Simulation summary

1. rock-salt NbC, at 10 GPa: WC V/N 10.7 Å³ per atom [observed: NbC (Fm-3m) at ambient pressure: volume = 11.16 Å³/atom (diffraction)]
2. Ag2S (Pn-3m): WC V/N 25.4 Å³ per atom [observed: Ag2S (P21/c): volume = 17.97 Å³/atom (diffraction)]
3. orthorhombic Bi$_{2}$Se$_{3}$ (#62), biaxial ε$_{∥}$ = -1.5%, (010) plane: PET-OMat-S+D3(BJ) (machine-learned potential) V/N 26.9 Å³ per atom [observed: unstrained Bi2Se3 (Pnma): volume = 28.11 Å³/atom (diffraction)]
4. ZnGeSi2N4 (I-4, #82), P = 8 GPa: DFT (r2SCAN) V/N 10.8 Å³ per atom
5. A15 Cr$_{3}$Si, at 8 GPa: DFT (PBE) V/N 11.2 Å³ per atom [observed: Cr3Si (Pm-3n) at ambient pressure: volume = 11.81 Å³/atom (diffraction)]
6. rhombohedral CdCrSe$_{2}$ (#160), ε_[11-20] = +1%, uniaxial: SevenNet-0 (machine-learned potential) V/N 27.2 Å³ per atom
7. monoclinic WMo$_{3}$ (#10), biaxial ε$_{∥}$ = +3%, (001) plane: PET-MAD-S 1.6 (machine-learned potential) V/N 16.5 Å³ per atom
8. hexagonal Li$_{6}$PAs (#187), biaxial ε$_{∥}$ = +1.5%, (10-10) plane: SCAN V/N 15.6 Å³ per atom